DFT results

According to PET-OMAD-S (machine-learned potential), MgZnGaAl₂ (I4mm, no. 107) has a single-crystal elastic constant C44 of 22.47 GPa, a Hill-averaged Poisson ratio of 0.330, a longitudinal sound velocity vl (polycrystalline) of 4.934 km/s, a polycrystalline transverse sound velocity of 2.484 km/s and an elastic-constant Debye temperature TD of 316.4 K.
According to r²SCAN, AlGa₃SnSb₂Te (Cm, no. 8) (remark: doubtful) has a conduction-band effective mass of 0.13 m_0.
At the DFT-LDA level, wurtzite cadmium(II) telluride (P6₃mc, no. 186) shows a volume of 33.1 Å^3/atom. Measurements on CdTe (F-43m) find a volume of 34.01 Å³/atom (diffraction).
According to GGA-PBEsol, SrMg₂Sb₂O₈ (R3̄, no. 148) (on the lattice of SrMg2P2O8) (remark: without LO-TO splitting) has a highest phonon wavenumber at q = 0 (without LO–TO splitting) of 835 cm⁻¹.